With rMS-RPBEl, we obtain for K2NiF4-type Ca$_2$SiO$_4$ (space group I4/mmm, no. 139) (at 8 GPa) a computed E$_{gap}$ of 4.8 eV. Calculations on InAlWO6 (space group P-31c) with HSE yield a computed E$_{gap}$ of 4.0 eV. With r²SCAN, we obtain for MoNiAg$_2$Al$_6$ (space group Amm2, no. 38) (at 6 GPa) a computed E$_{gap}$ of 0.0 eV. With r²SCAN, we obtain for HfWSe$_4$ (space group P2/m, no. 10) (+0.75% (001) biaxial strain) a computed E$_{gap}$ of 0.0 eV. With OFR2, we obtain for TiPt$_2$ (space group I4$_1$/amd, no. 141) a computed E$_{gap}$ of 0.0 eV. Calculations on AgAu$_5$Cu (space group Imm2, no. 44) with GGA-PBEsol yield a computed E$_{gap}$ of 0.0 eV. Calculations on Y$_3$Ni$_2$MnAl$_3$ (space group P-62m, no. 189) (under biaxial strain of -2.25% in the (0001) plane, other dimensions fixed) with r²SCAN yield a computed E$_{gap}$ of 0.0 eV. Calculations on zircon-type LuVO$_4$ (space group I4$_1$/amd, no. 141) (-1.5% (001) biaxial strain) with GGA-PBEsol yield a computed E$_{gap}$ of 2.9 eV. Measurements on unstrained LuVO4 (I41/amd) find a band gap of 3.8 eV (single crystal). Calculations on CrMnAs$_2$ (space group Pmn2$_1$, no. 31) (+0.5% (100) biaxial strain) with r²SCAN yield a computed E$_{gap}$ of 0.0 eV. With HSE, we obtain for ordered Hf$_{0.5}$Ti$_{0.5}$CoB$_3$ (space group C2/m, no. 12) (at 10 GPa) a computed E$_{gap}$ of 0.0 eV. Calculations on Mg$_2$PN$_3$ (space group Cmce, no. 64) with HSE yield a computed E$_{gap}$ of 4.6 eV. When Mg2PN3 (Cmc21) is measured, the band gap is 5.0 eV (powder, diffuse reflectance). Calculations on Fe$_2$IrRh$_3$Pt$_3$ (space group Cm, no. 8) (+0.5% (010) biaxial strain) with HSE (remark: not the ground state) yield a computed E$_{gap}$ of 0.0 eV. With GGA-PBEsol, we obtain for ordered VSi$_{0.5}$Ge$_{0.5}$ (space group Pmmm, no. 47) (using the Ti$_2$SiGe cell parameters) a computed E$_{gap}$ of 0.0 eV. With HISS, we obtain for AgNCO (space group Cmcm, no. 63) a computed E$_{gap}$ of 3.8 eV. In the lab, AgNCO (Cmcm) shows an optical gap of 4.0 eV (optical). With HISS, we obtain for LuGeSi (space group Cmcm, no. 63) a computed E$_{gap}$ of 0.0 eV. With optB88-vdW, we obtain for Hf$_3$Ta$_3$Si$_4$ (space group Amm2, no. 38) a computed E$_{gap}$ of 0.0 eV. Calculations on Te (space group Pm-3m) (at 6 GPa) with vdW-DF3-opt2 yield a computed E$_{gap}$ of 0.0 eV. Experimentally, Te (hexagonal, P3121) at ambient pressure has a band gap of 0.33 eV. With r2SCANh, we obtain for LiH$_3$O$_2$ (space group C2/m, no. 12) (-0.75% (001) biaxial strain) a computed E$_{gap}$ of 6.5 eV. With HSE, we obtain for Zr$_2$MoAu (space group P4/mmm, no. 123) a computed E$_{gap}$ of 0.0 eV. Calculations on ordered SbGaS$_{0.5}$Se$_{2.5}$ (space group Cm, no. 8) with ωB97X yield a computed E$_{gap}$ of 5.1 eV. Calculations on TaTi$_2$S$_2$Se$_4$ (space group Cm, no. 8) (under biaxial strain of -1.5% in the (001) plane, other dimensions fixed) with HSEsol yield a computed E$_{gap}$ of 0.0 eV. With LDA, we obtain for MgCrF$_5$ (space group C2/c, no. 15) (collinear uudd ordering) a computed E$_{gap}$ of 1.3 eV. Calculations on ordered WS$_{1.5}$Se$_{0.5}$ (space group R3m, no. 160) with rVV10 yield a computed E$_{gap}$ of 0.3 eV. With HSE, we obtain for Ag$_7$Al (space group Fmmm, no. 69) ([010]–[100] shear strain: +3%) a computed E$_{gap}$ of 0.0 eV. Calculations on Si$_2$H$_2$Cl$_4$ (space group P2$_1$/c, no. 14) (using the Ge$_2$H$_2$Cl$_4$ cell parameters) with B3PW91 yield a computed E$_{gap}$ of 6.2 eV. Calculations on C$_4$H$_9$NO$_4$Se (space group Pc, no. 7) (at 1 GPa) with HSE06+D3 yield a computed E$_{gap}$ of 5.1 eV. Calculations on Mo4AlGeC2 (space group P-6m2) (+1.2% biaxial strain in the (10-10) plane) with HSEsol yield a computed E$_{gap}$ of 0.0 eV. With LDA, we obtain for Si7C5Ge2 (space group R3m) (at 4 GPa) a computed E$_{gap}$ of 0.0 eV. With r2SCAN+D3(BJ), we obtain for MoSnS$_4$ (space group Pmmn, no. 59) a computed E$_{gap}$ of 0.0 eV. Calculations on Ta4Mo3Ir (space group Pmmm) (+2.4% biaxial strain in the (001) plane, other dimensions held) with LDA yield a computed E$_{gap}$ of 0.0 eV. Calculations on Ag3TlZrS4 (space group P-43m) (+1% biaxial strain in the (001) plane) with HSE yield a computed E$_{gap}$ of 2.8 eV. With HSE, we obtain for CsLiHgF$_6$ (space group P312, no. 149) a computed E$_{gap}$ of 0.0 eV.